Simulation summary

With DFT (PBE), we obtain for PtMnO4 (Cmmm, #65) (remark: doubtful) a b of 6.376 Å.
With rev-vdW-DF2, we obtain for TaMo3S8 (Imm2, #44) ((010) plane strained biaxially by +1.5%) an average DOS within approximately ±0.4 eV of the Fermi level of 0.276 states/eV per atom, a strain energy of 6.114 meV/atom and a direction-averaged in-plane stress σip (positive for tension) of 3.754 GPa.
Calculations on NiAg3 (P4/mmm) with PET-OMat-S (machine-learned potential) yield a ΔEf of 0.13 eV per atom.
With DFT (PBE), we obtain for hcp cadmium (P6_3/mmc, #194) an average DOS within approximately ±0.2 eV of the Fermi level of 0.307 states/eV per atom and an average Fermi velocity of 11.66 10⁵ m/s.
With DFT (PBEsol), we obtain for B2NP (Ima2, #46) (remark: doubtful: it includes the strain energy of another functional's geometry) a ΔEf of -0.37 eV per atom.
Calculations on HgZnTe2 (P3m1, #156) (+1% [0001] uniaxial strain) with DFT (PBEsol) yield a V/N of 31.3 Å³/atom.
Calculations on MoC2 (P6_222, #180) with PET-OMat-S (machine-learned potential) yield a ΔEf of 1.17 eV per atom.
Calculations on beta-Si3N4 (P63/m) with HSE06@PBE yield a theoretical Eg of 5.80 eV. In the lab, Si3N4 (amorphous) shows a band gap of 5.0 eV (stoichiometric).
Calculations on TaSbO5 (P2/m) with PBE+U yield an electron effective mass m* of 0.42 m_e.
With DFT (PBE), we obtain for GeSSe (C2, #5) (ordered, space group C2) (remark: doubtful: it includes the strain energy of another functional's geometry) a ΔEf of -0.26 eV per atom.
Calculations on a freestanding sheet of NbSSe with DFT-LDA yield an average DOS within approximately ±0.2 eV of the Fermi level of 0.886 states/eV per atom.
With HSE03, we obtain for Mg2CdZnO4 (P4/mmm, #123) a theoretical lowest direct bandgap of 3.744 eV.
With DFT (PBEsol), we obtain for AgCuS (silver copper sulfide) (Cmcm, #63) ((100) plane strained biaxially by +2.25%) (remark: doubtful) a direction-averaged in-plane stress σip (positive for tension) of 1.268 GPa.
With MACE-MPA-0 (machine-learned potential), we obtain for Pb2TiSnO6 (Amm2, #38) (remark: without LO-TO splitting) a top zone-centre optical mode of 735 cm^-1.
Calculations on K3NaCu4Mo4N8 (I-4m2, #119) with DFT (PBE) yield a V/N of 16.5 Å³/atom.
With DFT (PBE), we obtain for Hf3MoN4 (Imm2, #44) a theoretical Eg of 0.00 eV.
With revTPSS, we obtain for rocksalt indium phosphide a V/N of 20.6 Å³/atom. Measurements on InP (F-43m) find a volume of 25.41 Å³/atom (diffraction).
Calculations on Mg2GeSiO6 (Cc, #9) with SevenNet-0 (machine-learned potential) yield a lowest ω_opt(Γ) (< 0 if imaginary) of 125.7 cm^-1.
Calculations on Zn3SSeTe (P3m1, #156) ((0001) plane strained biaxially by -1%) with DFT (PBEsol) yield a strain along the (0001) plane normal of 0.644 %.
Calculations on YNbCoAu (Amm2) (-0.75% uniaxial strain along [001]) with DFT (PBEsol) yield a V/N of 18.1 Å³/atom.
Calculations on benitoite-type barium zirconium silicate with MACE-MPA-0 (machine-learned potential) yield a V/N of 14.9 Å³/atom.
Calculations on YScAlN3 (Imm2, #44) with DFT (PBE) yield a lowest ω_opt(Γ) (< 0 if imaginary) of -223.0 cm^-1.
With GW (G0W0@PBEsol), we obtain for ZnTe (zinc telluride) (F-43m, #216) ((001) plane strained biaxially by +1%) a theoretical Eg of 2.13 eV. In experiments on unstrained ZnTe (F-43m), the band gap is 2.26 eV.
Calculations on ScAlO3 (scandium aluminate) (R3c, #161) with DFT-LDA (remark: doubtful: it includes the strain energy of another functional's geometry) yield a ΔEf of -3.63 eV per atom.